Compound, Space group, System, Functional, Remark, Highest-frequency Γ mode without LO–TO splitting [1/cm], experimental value
α-AuTi3, Pm-3m, -, EAM (force field), without LO-TO splitting, 252, -
Cu3Mg5, Cmmm, -, MACE-MPA-0 (machine-learned potential), without LO-TO splitting, 337, -
Nb5Cu2, I4/mmm, -, MACE-MPA-0 (machine-learned potential), without LO-TO splitting, 205, -
CO2, P42/mnm, at 4 GPa, LDA, without LO-TO splitting, 2447, "CO2 (alpha-CO2 (cubic), Pa-3): highest zone-centre phonon = 2344 cm⁻¹ (film, 65 K, infrared transmission spectroscopy)"
Au4Rh4Zr, I4/mmm, -, PET-OMat-S (machine-learned potential), without LO-TO splitting, 197, -
AlBiGaN, P3m1, -, PET-MAD-S 1.6 (machine-learned potential), without LO-TO splitting, 625, -
Te2Zr, P-3m1, -, PBEsol, without LO-TO splitting, 221, -
NbNi12Sb2Zr, I4/mmm, -, PET-OMat-S (machine-learned potential), without LO-TO splitting, 239, -